When tetraarsenic trisulfide in P21/m is calculated with r2SCAN+rVV10, the V/N is 27 Å³/atom. Measurements on As4S3 (Pnma) find a volume of 26.28 Å³/atom (diffraction).
When Bi2Ge3Se6 in P21/m is calculated with r2SCAN+D4, the V/N is 26 Å³/atom.
When Bi3Li3Te2O12 in Ia-3d is calculated with r²SCAN, the V/N is 12 Å³/atom.
We ran PBEsol on In6Hf3Zr6N13 in P2/m and found that its V/N is 15 Å³/atom.
We ran r²SCAN on LaZr2N3 in P63/mmc and found that its bulk modulus B is 199 GPa.
We ran HSE06 on Zn2La2SbAsO2 in Pmma and found that its total magnetic moment per atom is 0.0 μB per atom.
We ran r²SCAN on the (201) surface of Cd3Sn in Pmmn and found that its work function Φ is 4.0 eV.
We ran r²SCAN on FeB in I41/amd and found that its V/N is 8 Å³/atom. Measurements on FeB (Pnma) find a volume of 8.23 Å³/atom (300 K, diffraction).
We ran HSE06 on HfZnO3 in R3c and found that its total magnetic moment per atom is 0.0 μB per atom.
We ran r²SCAN on GaAg2Te3 in Imm2 and found that its shear modulus is 9 GPa and its modulus of elasticity is 26 GPa.
We ran r2SCAN+rVV10 on AlMgSbTe in P3m1 and found that its theoretical E_gap is 1.8 eV.
When Zr6ON6 in R3m is calculated with r²SCAN, the V/N is 12 Å³/atom.
When CdGeAs2 in Pna21 is calculated with r²SCAN, the shear modulus is 31 GPa and the modulus of elasticity is 79 GPa. As measured, CdGeAs2 (I-42d) has a shear modulus of 28 GPa and a Young's modulus of 74 GPa.
When the (010) gallium monoxide surface in Pbca is calculated with r²SCAN, the ionisation energy is 6.0 eV.
We ran HSE06 on skutterudite Rh2Ge3Se3 and found that its theoretical Eg (direct) is 1.02 eV.
When bismuth zinc oxyborate in P-421m is calculated with HSE06+D3, the theoretical Eg (direct) is 3.68 eV, the theoretical Eg^SOC is 3.30 eV, the mass density is 7.60 g cm⁻³ and the decomposition energy (negative if stable) is -6 meV atom⁻¹. In the lab, Bi2ZnB2O7 (orthorhombic, Pba2) shows a density of 7.036 g/cm³ (single crystal). In the lab, Bi2ZnB2O7 (phase not stated) shows a band gap of 3.03 eV.